Computed values

MACE-MPA-0+D3(BJ) (machine-learned potential) gives ordered In0.5Ga0.5S [R3m] (constrained to the InGaSe2 lattice) (remark: without LO-TO splitting) a highest optical phonon frequency at Γ of 285 1/cm. DFT (PBEsol) gives LaTaO4 [P21/c] (remark: doubtful) a reciprocal of the direction-averaged inverse hole effective mass of 2.515 mₑ. DFT-LDA gives ordered In0.5Ga0.25Al0.25Sb0.25As0.75 [Cm] ([100] axis strained uniaxially by -4.5%) a cell volume per atom of 25.8 Å^3/atom. DFT (PBE) predicts that CuPt-ordered GaP0.5As0.5 [R3m] (+0.75% biaxial strain parallel to (0001)) has a strain component in the direction normal to (0001) of -0.316 %. DFT (PBEsol) predicts that LaRu3Si2 [P6/mmm] (+2% biaxial strain in the (10-10) plane) has a c-axis lattice parameter of 3.645 Å, a calculated density of 8.273 g/cm3, an average nearest-neighbor distance of 2.559 Å, a minimum first-shell distance around La of 3.191 Å, a largest La–ligand distance in the first coordination shell of 3.645 Å and a strain component in the direction normal to (10-10) of -1.859 %. Experimentally, unstrained LaRu3Si2 (P6/mmm) has a = 5.676, c = 3.558 Å (powder XRD at room temperature). DFT (PBEsol) gives a sheet of WMoSe4 an electron affinity χ of 5.02 eV. WC gives a two-dimensional crystal of CrPCl (in-plane uniaxial ε = +3%, ⊥ shortest lattice translation) (remark: doubtful) an ionization energy of 6.15 eV. MACE-MPA-0 (machine-learned potential) gives PdIr3SiGe3 [Pm] (remark: without LO-TO splitting) a highest optical phonon frequency at Γ of 363 1/cm. GW (G₀W₀@PBEsol) gives zinc-blende AlP [F-43m] a calculated VBM–CBM gap of 2.37 eV. In the lab, it shows a band gap of 2.5 eV (sphalerite, 298 K). DFT-LDA gives a two-dimensional crystal of CuSnO2 (remark: doubtful) a work function φ of 5.31 eV. PBE+D3(BJ) gives Ti2VS4Se2 [P3m1] (-3% biaxial strain parallel to (0001)) (remark: doubtful) a ΔE vs. the undeformed cell of 13.08 meV atom⁻¹. PET-OMat-S (machine-learned potential) predicts that Sn2GeTe3 [P-3m1] ([1-100] axis strained uniaxially by +1.6%) has a cell volume per atom of 31.0 Å^3/atom. GLLB-SC predicts that 8H-SiC [P63mc] (-0.5% uniaxial strain along [1-100]) has a calculated Eg (direct) of 4.071 eV. Experiment gives unstrained SiC (3C, F-43m) a smallest direct gap of 6.0 eV (298 K). rev-vdW-DF2 predicts that AuCl [I4/mmm] has a cell volume per atom of 21.4 Å^3/atom. PBEsol+U gives ScBi2FeO6 [R3] (+1% biaxial strain parallel to (0001)) a total magnetic moment per atom of 0.50 μ_B/atom. DFT (PBE) predicts that A-type Y2O3 [P-3m1] (10 GPa) has a lattice constant a of 3.618 Å, a c-axis lattice parameter of 5.685 Å, a calculated density of 5.817 g/cm3, an average nearest-neighbor distance of 2.242 Å, a minimum first-shell distance around Y of 2.174 Å and a largest Y–ligand distance in the first coordination shell of 2.515 Å. In experiments on Y2O3 (cubic, Ia-3) at ambient pressure, the density is 5.03 g/cm³ (theoretical density). DFT (PBEsol) gives hexagonal La2O3 (remark: doubtful) an electron effective mass m* of 1.27 mₑ. DFT (PBEsol) gives PtNiGe2 [P21/m] (ε_biax = +1.5% in the (001) plane, all other strains zero) a density of electronic states g(E) within roughly 0.2 eV on either side of the Fermi level of 0.353 states/eV per atom, a ΔE vs. the undeformed cell of 7.002 meV atom⁻¹ and a mean in-plane stress (negative in compression) of 5.167 GPa. DFT (PBE) gives Pb2ZrSnO6 [Pmm2] a lowest optical phonon frequency at Γ (imaginary shown as negative) of -73.38 1/cm, a one-third of the trace of the high-frequency dielectric tensor of 5.888 and a polarization-averaged long-wavelength refractive index of 2.427. PBE0@PBE gives alpha-B [R-3m] (+1.2% shear strain between [1-100] and [0001]) a calculated Eg (direct) of 2.933 eV. In experiments on B (amorphous), the smallest direct gap is 1.38 eV (film, from spectral dependence of imaginary permittivity, optical constants). DFT (PBEsol) predicts that NiP2O6 [P-31m] (remark: not the ground state) has an E_f of -1.81 eV/atom. HSE06@PBE predicts that Cd2ZnS3 [Imm2] (6 GPa) has a calculated VBM–CBM gap of 2.42 eV. revPBE gives RuIrCu6Al8 [Cmmm] ([100] axis strained uniaxially by +1%) a cell volume per atom of 13.7 Å^3/atom. PET-OMat-S (machine-learned potential) gives Fe6Co6PtNi [P4mm] (+0.5% biaxial strain parallel to (100)) a ΔE vs. the undeformed cell of 0.236 meV atom⁻¹ and a mean in-plane stress (negative in compression) of 0.668 GPa.